DFT results

Calculations on CdI2-type hafnium disulphide with r²SCAN+D3(BJ) yield a lattice parameter a of 3.630 angstrom, a lattice constant c of 5.878 angstrom, a theoretical density of 6.008 g/cm³, an average nearest-neighbor distance ⟨d_NN⟩ of 2.540 angstrom and a mean separation ⟨d⟩ between hafnium and its 6 closest neighbors of 2.540 angstrom. In the lab, HfS2 (P-3m1) shows a = 3.63, c = 5.86 Å (1T layered) and a density of 6.03 g/cm³.
With PBEsol+DMFT, we obtain for TcPd2PtO6 [Cmmm] a largest local d moment surviving at long times in the paramagnet of 1.724 μB and a max. d-shell μ_inst of 2.183 μB.
With r2SCAN, we obtain for Ba2Rh2Si5Ge [Amm2] a V/N of 20 Å³/atom.
With r2SCAN, we obtain for CdGaAlSSe3 [P1] a CBM effective mass of 0.21 m_0.